First-principles data

indium(I) iodide (Cmcm, No. 63) was studied in PBEsol, where its average volume per atom equals 34.4 Å3/atom. In experiments on it, the volume is 37.35 Å³/atom (diffraction).
a CuPt-ordered AlInP2(11-20) slab (d_slab = 4.0 Å) was studied in PBEsol, where its ionization potential (IP) equals 5.75 eV.
A neutral Zn monovacancy in CdTe2Zn (R3m, No. 160) (28 atoms per supercell, pure elements as reference) was studied in PBEsol+D3(BJ) (remark: doubtful: it includes the strain energy of another functional's geometry), where its ΔE_f equals 2.35 eV.
A freestanding sheet of MoS6Se2W3 (Cm, No. 8) (thickness 1 layer) was studied in HSE06@PBE (remark: doubtful), where its electron affinity (EA) equals 3.24 eV.
A substitutional Ti impurity at the Sc site (site 1 of 2) in AlN4Sc3 (R-3m, No. 166) (1 in every 12 substituted) was studied in r2SCAN, where its calculated widest band gap in the vicinity of the Fermi level equals 0.491 eV and its calculated E_LUMO − E_HOMO equals 0.000 eV.
Within PBE+D3(BJ), a freestanding sheet of Mo3SeTe7W (Pm, No. 6) (thickness 1 layer) is found to have a mean NN distance of 2.704 Å, a thickness t measured between outermost atomic centres of 10.67 Å, a unit-cell edge length a of 3.422 Å and a unit-cell edge length b of 6.218 Å.
As4Ga3In (Cm, No. 8) was studied in GFN1-xTB (tight binding), where its average volume per atom equals 24.4 Å3/atom.
Within r2SCAN, AgNb3 (P2/m, No. 10) is found to have a unit-cell edge length a of 2.695 Å, a unit-cell edge length b of 4.748 Å and a cell length c of 5.630 Å.
an Al5Ni(001) slab (P2/m, No. 10) (d_slab = 13.1 Å) was studied in r2SCAN (remark: doubtful: the cells may differ in a second way, such as a distortion that only some of them made, so their differences needn't come from the stated change), where its vacuum work function equals 4.10 eV.
Within PBE, an epsilon-tantalum nitride(10-10) slab (P-62m, No. 189) (d_slab = 15.1 Å) is found to have a surface energy γ of 3.29 J m-2.
Within PET-OMat-S (machine-learned potential), Cs2I6PbSn (Pmn21, No. 31) is found to have an E_f of -1.13 eV per atom.
Within PBEsol, the (10-10) surface of ScGaN2 (R-3m) (5.4 Å film) is found to have an ionization potential (IP) of 3.57 eV.
C2NbV (P-6m2, No. 187) was studied in PBE, where its calculated band-gap energy equals 0.00 eV.
A neutral Ga monovacancy in GaInN2 (R3m, No. 160) (28-site supercell) was studied in PBEsol, where its net magnetic moment of the simulation cell (spin only) equals 2.923 μB and its largest local magnetic moment (spin contribution) equals 0.436 μB.
Within PBEsol, an InN4ScY2(11-20) slab (R3m, No. 160) (d_slab = 5.0 Å) is found to have a mean NN distance of 2.145 Å, a film thickness (nucleus to nucleus) of 3.360 Å and a shortest interatomic distance of 1.979 Å.
Within r2SCAN+D3(BJ), an aluminum niobate(010) slab (Pbcn, No. 60) (d_slab = 11.3 Å) is found to have a surface energy γ of 1.43 J m-2.
Within GW (G0W0 from PBEsol), carbon dioxide (P6222, No. 180) is found to have a calculated band-gap energy of 9.29 eV.
Within HSE06, a freestanding sheet of arsenic triselenide (P21/c, No. 14) (thickness 1 layer) is found to have a calculated band-gap energy of 2.23 eV. As measured, bulk As2Se3 (P21/c) has a band gap of 2.1 eV (crystalline).
Within HSE06, Cd3HgS2Te2 (Cm, No. 8) (remark: doubtful: it includes the strain energy of another functional's geometry) is found to have a ΔE_mix vs. Cm Cd3HgTe4 and Cm Cd3HgS4 of 53.02 meV atom⁻¹.
AlGaIn2O6 (R3, No. 146) was studied in MACE-MPA-0+D3(BJ) (machine-learned potential), where its average volume per atom equals 10.8 Å3/atom.
a Cd2Se2Te3Zn3(11-20) slab (R3m, No. 160) (d_slab = 4.4 Å) was studied in PBE, where its electron affinity (EA) equals 3.47 eV.
LaYTaNbO8 (C2) was studied in r2SCAN, where its unit-cell edge length a equals 7.163 Å, its unit-cell edge length b equals 11.22 Å, its cell length c equals 5.137 Å, its crystallographic density D_x equals 6.665 g cm⁻³, its mean NN distance equals 1.970 Å and its average distance between La and its 8 nearest neighbours equals 2.477 Å.
Within r2SCAN, neutral antisite Nb on the C sublattice (next to 1 Nb and 5 Ta) in C3NbTa5 (P1, No. 1) (36 atoms per supercell, pure elements as reference) is found to have a ΔE_f of 9.53 eV.
Within PBEsol, a MnMo(010) slab (Cmmm, No. 65) (d_slab = 4.2 Å) is found to have a mean NN distance of 2.457 Å, a film thickness (nucleus to nucleus) of 2.076 Å and a shortest interatomic distance of 2.357 Å.